SiH<sub>3</sub>Cl (space group Cmc2<sub>1</sub>) / r2SCAN+D4 / calculated energy band gap: 6.0 eV
MnBaKO<sub>4</sub> (space group Pnma) / r2SCAN+U / calculated energy band gap: 2.1 eV
cubic spinel Rh<sub>2</sub>CuO<sub>4</sub> / GGA-PBE / calculated energy band gap: 0.0 eV
Pd3Tl3S2 (space group P-3m1) / r²SCAN / calculated energy band gap: 0.0 eV
LaYH4Cl2 (space group R3m) / r2SCAN+rVV10 / calculated energy band gap: 2.3 eV
Sr5Mn3As2F10 (space group Cm) / r2SCAN+U / calculated energy band gap: 1.2 eV
Cd<sub>5</sub>LiCsO<sub>6</sub> (space group Cm) / r²SCAN / calculated energy band gap: 1.2 eV
Li<sub>3</sub>Ga<sub>3</sub>B<sub>4</sub>O<sub>12</sub> (space group I-43d) / DD-r2SCANH with spin-orbit coupling / calculated energy band gap: 8.5 eV
InCl (space group Fm-3m) / GGA-PBE / calculated energy band gap: 1.6 eV
Hf<sub>4</sub>Cs<sub>2</sub>O<sub>9</sub> (space group C2/m) / r2SCANh / calculated energy band gap: 5.4 eV
BeZnMg<sub>2</sub>S<sub>4</sub> (space group I-4) / DD-RSH-CAM with spin-orbit coupling / calculated energy band gap: 5.2 eV
InAgTe<sub>2</sub> (space group I-42d) / GGA-PBE / calculated energy band gap: 0.1 eV [experiment: band gap 0.96 eV]
IrNaRb<sub>2</sub>F<sub>6</sub> (space group Fm-3m) / HSE / calculated energy band gap: 4.6 eV
Al<sub>2</sub>Ir<sub>2</sub>Ba (space group I4/mmm) / r²SCAN / calculated energy band gap: 0.0 eV
inverse trirutile Cr2WO6 (space group P42/mnm) / HSE / calculated energy band gap: 2.8 eV
Tl<sub>3</sub>Fe<sub>3</sub>O<sub>9</sub>B<sub>2</sub> (space group P321) / r²SCAN / calculated energy band gap: 1.4 eV
Ni<sub>2</sub>Co<sub>2</sub>Hf<sub>3</sub>Si<sub>4</sub> (space group Imm2) / r²SCAN / calculated energy band gap: 0.0 eV
PtAc<sub>6</sub>I<sub>10</sub> (space group P-1) / HSE / calculated energy band gap: 0.6 eV
Sc<sub>7</sub>Cl<sub>10</sub> (space group Cm) / r²SCAN / calculated energy band gap: 0.0 eV
SrCu2ZnO4 (space group I4mm) / HSE / calculated energy band gap: 2.0 eV
Hg4SeS3 (space group Pm) / r2SCAN+rVV10 / calculated energy band gap: 1.4 eV
PbBaO<sub>2</sub> (space group Pmn2<sub>1</sub>) / HSE / calculated energy band gap: 2.9 eV
Ag<sub>3</sub>TlO<sub>3</sub> (space group I4<sub>1</sub>32) / r²SCAN / calculated energy band gap: 0.0 eV
Be<sub>2</sub>CuHf<sub>4</sub> (space group Cmmm) / r²SCAN / calculated energy band gap: 0.0 eV